| crystal | symmetry | system | theory | remark | result | experiment |
|---|---|---|---|---|---|---|
| Ba2PbF6 | Immm | - | SOGGA | - | volume 18.4 A^3/atom | - |
| CaIrIn2 | Cmcm | (010) surface plane, 10.4 Å thick | vdW-DF-C09 | - | work function 2.29 eV | - |
| Rb2NiF5 | P4/mmm | Cs-for-Rb substitution (CsRb), on 1 of 8 sublattice sites | r²SCAN | - | cell parameter a 6.029 Å; lattice parameter c 4.047 Å; average of the 10 shortest interatomic distances from the doping site 3.039 Å; relative change in mean atomic volume 2.113 % | - |
| RuWO5 | Amm2 | S-for-O substitution (SO) (next to 2 Ru and 1 W), on 1 of 20 sublattice sites | r²SCAN | doubtful: the cells may differ in a second way, such as a distortion that only some of them made, so their differences needn't come from the stated change | electronic DOS in a window of about ±0.4 eV centered on the Fermi energy 0.221 states/eV per atom | - |
| Rb2ThSnS4 | P2/m | Na-for-Rb substitution (NaRb) (site 2 of 2), on 1 of 8 sublattice sites | HSE | - | substitution energy E_sub 0.54 eV | - |
| Rh2ZnB | P21/m | neutral vacant Zn site (VZn), 32-atom supercell, referenced to the pure elements | GGA-PBEsol | - | E_form 2.09 eV | - |
| SrMgAgZn | R3m | - | GGA-PBEsol | - | volume 25.1 A^3/atom | - |
| ScAgZn2 | F-43m | Pd-for-Ag substitution (PdAg), on 1 of 8 sublattice sites | MACE-MPA-0 (machine-learned potential) | - | substitution energy E_sub -1.07 eV | - |
| K2MgH4Cr2O10 | P-1 | As-for-O substitution (AsO) (site 3 of 5), on 1 of 20 sublattice sites | GGA-PBEsol | - | cell parameter a 5.694 Å; unit cell dimension b 6.527 Å; lattice parameter c 7.562 Å; average of the 3 shortest interatomic distances from the doping site 2.180 Å; relative change in mean atomic volume 5.016 % | - |
| PdPt7Zn3 | Cm | - | PET-OMAD-S (machine-learned potential) | - | volume 14.5 A^3/atom | - |
| MoGaO3 | C2/c | (010) surface plane, 9.1 Å thick | r²SCAN | not the ground state; doubtful: the cell's symmetry or starting geometry may have kept it from a lower structure | surface energy γ 1.16 J/m^2 | - |
| Au2Ag3 | C2/m | - | r2SCAN+SOC | doubtful: it includes the strain energy of another functional's geometry | E_f -0.07 eV atom⁻¹ | - |
| NiAu3As8 | R-3 | neutral vacant As site (VAs) (next to 1 As, 2 Au and 1 Ni), 24-atom supercell, referenced to the pure elements | rev-vdW-DF2 | doubtful: it includes the strain energy of another functional's geometry | E_form 1.34 eV | - |
| Ti3MoC4 | R-3m | (11-20) surface, 7.6 Å film | r²SCAN | - | work function 4.00 eV | - |
| ordered MoSe1.5Te0.5 | C2/m | isolated sheet, 1-layer | rVV10 | - | me* 0.67 m_0 | - |
| BaAuP | P63/mmc | Sn-for-P substitution (SnP), 5.56% Sn-doped | r2SCAN+SOC | - | electronic DOS in a window of about ±0.4 eV centered on the Fermi energy 0.145 states/eV per atom | - |
| CaNi3Si2 | P6/mmm | Ge-for-Si substitution (GeSi), on 1 of 12 sublattice sites | BEEF-vdW | - | electronic DOS in a window of about ±0.4 eV centered on the Fermi energy 0.563 states/eV per atom | - |
| ZrCuAl | P-6m2 | (11-20) surface plane, 6.3 Å thick | WC | - | electronic DOS in a window of about ±0.4 eV centered on the Fermi energy 0.882 states/eV per atom | - |
| ordered Sc0.4In0.4Al0.2N | R-3m | neutral vacant In site (VIn), periodic cell with 40 atoms | r2SCANh | doubtful: the moment doesn't fit the electron count, so bands are partly filled on this k-mesh | computed largest spacing between adjacent energy levels near the Fermi level 1.459 eV; computed HOMO-LUMO gap 0.000 eV; total magnetic moment per cell 2.248 μ_B; maximum local spin moment 0.416 μ_B | - |
| Ba2YO3F | P4/nmm | Sr-for-Ba substitution (SrBa) (5-fold site), on 1 of 8 sublattice sites | HISS | - | computed largest spacing between adjacent energy levels near the Fermi level 5.609 eV; computed HOMO-LUMO gap 5.609 eV | - |
| Sr2Ag | - | thin film exposing the (101) face, approx. thickness 10 Å, Ba instead of the outermost Sr | GGA-PBEsol | - | mean NN distance 3.155 Å; distance between the outermost atomic planes 9.061 Å; distance from a substituent to the closest unsubstituted atom of the slab 3.393 Å | - |
| ordered Mg0.2Zn0.8Pt | P4/mmm | (110) surface plane, 8.1 Å thick | r2SCAN+SOC | - | computed Eg 0.00 eV | - |
| Ni2ZnAl2 | P4/mbm | - | LDA | - | electronic DOS in a window of about ±0.4 eV centered on the Fermi energy 0.250 states/eV per atom | - |
| KTlSe3 | Cmc21 | (110) surface plane, 12.0 Å thick | WC | doubtful: it includes the strain energy of another functional's geometry | surface energy γ 0.24 J/m^2 | - |
| Ta5Cr | Cmmm | neutral vacant Ta site (VTa) (site 1 of 3), periodic cell with 24 atoms | PBEsol+DMFT | - | largest long-lived d-shell local moment in the paramagnetic state 0.732 μ_B; largest equal-time local magnetic moment of any d shell 2.140 μ_B | - |
| ordered Zn0.375Hg0.625Se0.5Te0.5 | Cm | - | MS1 | doubtful: it includes the strain energy of another functional's geometry | E_f -0.31 eV atom⁻¹ | - |
| YNbN2 | Pnma | (100) surface plane, 8.4 Å thick | r²SCAN | - | E_vac − E_CBM 3.77 eV | - |
| LaAuZn2Si | Imm2 | (010) surface plane, 12.7 Å thick | r2SCAN+SOC | - | work function 3.73 eV | - |
| alpha-copper(II) pyrovanadate | - | - | WC | not the ground state; doubtful: the gap is so narrow that the bands may be crossed or inverted | computed Eg 0.08 eV | band gap 2.13 eV (powder, diffuse reflectance) |
| YFe2SiP | I4mm | Ni-for-Fe substitution (NiFe), on 1 of 10 sublattice sites | GGA-PBEsol | - | electronic DOS in a window of about ±0.4 eV centered on the Fermi energy 0.599 states/eV per atom | - |
| Ba2SbSnP | P21/m | - | PET-OMat-S (machine-learned potential) | doubtful: it relaxed to a cell whose proportions differ from the given one's by over 8% | E_f -0.81 eV atom⁻¹ | - |
| Hg3Zn2Te5 | R3m | (11-20) surface, 4.5 Å film | N12 | doubtful: it includes the strain energy of another functional's geometry | surface energy γ 0.06 J/m^2 | - |